1. Pt (Fm-3m): DFT (PBE) mean atomic volume 15.7 Å³ per atom [experimental value: volume 15.08 Å³/atom (diffraction)]
2. Mg2In3As3 (P4mm, #99): PET-OMat-S (machine-learned potential) (remark: doubtful: it relaxed to a cell whose proportions differ from the given one's by over 8%) elastic modulus C11 58.06 GPa, elastic modulus C12 64.13 GPa, elastic modulus C13 40.61 GPa, elastic modulus C33 62.26 GPa, elastic modulus C44 6.19 GPa
3. trigonal tellurium: DFT-LDA (remark: without LO-TO splitting) highest optical phonon frequency at Γ 126 cm-1 [experimental value: highest zone-centre phonon 142 cm⁻¹ (crystalline tellurium, Raman scattering)]
4. InGaAl2P4 (Pm, #6): DFT (PBE) mass density 3.398 g/cm^3, ⟨d_NN⟩ 2.399 Å, lattice parameter along the a axis 6.517 Å, lattice parameter b 3.959 Å, c-axis lattice parameter 6.863 Å, conventional unit-cell parameter β 90.02 degrees
5. Mg3Li2Au (P-3m1), +1.5% biaxial strain in the (10-10) plane: DFT (PBEsol) density of states within about 0.2 eV of the Fermi energy 0.342 states/eV per atom, E_strain 2.303 meV atom⁻¹, avg. in-plane stress (+ = tension) 1.441 GPa
6. lanthanum copper oxyselenide (P4/nmm, #129): HSEsol computed band gap 2.67 eV [experimental value: band gap 2.8 eV (ZrCuSiAs type)]
7. BaAl2HfO6 (Imm2, #44): DFT (PBEsol) harmonic mean of the directional hole effective masses 1.095 m_e
8. TeMo3O12 (Pm): rev-vdW-DF2 heat of formation -1.71 eV/atom
9. CaGaGeH (P3m1, #156): DFT (r2SCAN) frequency of the lowest Γ-point optical mode (negative values denote imaginary frequencies) 142.9 cm-1
10. wurtzite GaP (P63mc): hybrid DFT (HSE06) computed E_g (direct) 2.105 eV [experimental value: GaP (P63mc): band gap 2.19 eV (nanostructure, film, 10 K, photoluminescence excitation)]
11. PbZnS2 (P3m1): DFT-LDA (remark: without LO-TO splitting) highest optical phonon frequency at Γ 319 cm-1
12. Sr2HfSnO6 (P4/mmm, #123): DFT (PBEsol) heat of formation -2.84 eV/atom
13. SnSSe, sheet: hybrid DFT (HSE06) (remark: doubtful) valence band maximum below the vacuum level 6.13 eV
14. ordered Hf0.25Zr0.75O2 (P-4m2, #115), +1.6% axial strain in the [110] direction: DFT (PBE) m_e* 0.87 m_e
15. Cu2ScAlO4 (P-3m1, #164), lattice parameters set to Cu2GaAlO4 values: DFT (PBE) computed band gap 1.90 eV
16. iron (Im-3m, #229): DFT-LDA total magnetic moment per atom 1.98 μB/atom [experimental value: saturation moment per atom 2.2 μB (bcc)]
17. ordered MoSe1.5Te0.5 (P3m1, #156): r2SCAN+rVV10 (remark: doubtful) m_e* 0.55 m_e
18. TiVO4 (I-4m2, #119): SevenNet-l3i5 (machine-learned potential) mean atomic volume 11.6 Å³ per atom
19. PbSiGe2 (P3m1, #156), -0.75% (0001) biaxial strain: DFT (r2SCAN) (remark: doubtful) Fermi-surface average of v_F 4.454 10⁵ m/s
20. InGaAlSb3 (P3m1, #156), +2.25% axial strain in the [1-100] direction: DFT (PBEsol) mean atomic volume 31.1 Å³ per atom
21. Co3GeSi2 (Cmmm, #65), +2% (010) biaxial strain: DFT (PBEsol) density of states within about 0.2 eV of the Fermi energy 0.894 states/eV per atom, spin polarization P close to the Fermi level -54.98 %, highest spin magnetic moment among all atomic sites 0.583 Bohr magnetons, E_strain 5.743 meV atom⁻¹, avg. in-plane stress (+ = tension) 3.959 GPa
22. Ru2PtNiAl4 (P4/mmm, #123): DFT (PBEsol) heat of formation -0.80 eV/atom
23. C15 ZrZn2 (Fd-3m, #227): WC density of states within about 0.2 eV of the Fermi energy 1.286 states/eV per atom
24. LaSO (Cmce), -2.25% biaxial strain in the (001) plane: DFT (r2SCAN) longest center-to-vertex distance in the La coordination polyhedron 2.413 Å, out-of-plane strain normal to (001) 1.684 %
25. ordered Ga0.5Al0.5N (P3m1, #156), +1.2% (0001) biaxial strain: HSE06@PBE computed band gap 3.54 eV
26. NaGe (Fd-3m): DFT (PBE) Fermi-surface average of v_F 6.308 10⁵ m/s, direction-averaged Drude plasma frequency 4.591 eV, mean ρ_0 × λ over crystal directions 17.04 10⁻¹⁶ Ω m²
27. Nb2WMoS6Se2, sheet, +0.75% biaxial strain in its plane: GFN1-xTB (tight binding) E_strain 1.390 meV atom⁻¹, mean normal membrane stress (tension positive) 0.658 N/m
28. anti-CdCl2-type cesium oxide, -1% (0001) biaxial strain: PET-OMat-S (machine-learned potential) E_strain 0.552 meV atom⁻¹, avg. in-plane stress (+ = tension) -0.251 GPa
29. SbTaC2 (P3m1, #156): PBE+D3(BJ) density of states within about 0.4 eV of the Fermi energy 0.249 states/eV per atom
30. Rb5Cl4I (P4/mmm): PET-OMAD-S (machine-learned potential) (remark: without LO-TO splitting) highest optical phonon frequency at Γ 160 cm-1
31. copper(I) iodide (P3m1, #156): PBE+D3(BJ) ΔE relative to R3m -14.74 meV atom⁻¹
32. Au4N3F3 (C2, #5): DFT (PBE) (remark: doubtful: the gap is so narrow that the bands may be crossed or inverted) computed band gap 0.09 eV